First-principles data

* HgSO4 (F-43m, No. 216), at a pressure of 2 GPa: DFT-PBE (remark: doubtful) calculated bandgap 1.8 eV [expt.: HgSO4 (Pmn21) at ambient pressure: band gap = 4.13 eV (298 K, UV-Vis-NIR transmittance)]
* PdAs2O6 (P-31m, No. 162), at the lattice parameters of NiAs2O6: DFT-PBE calculated bandgap 0.0 eV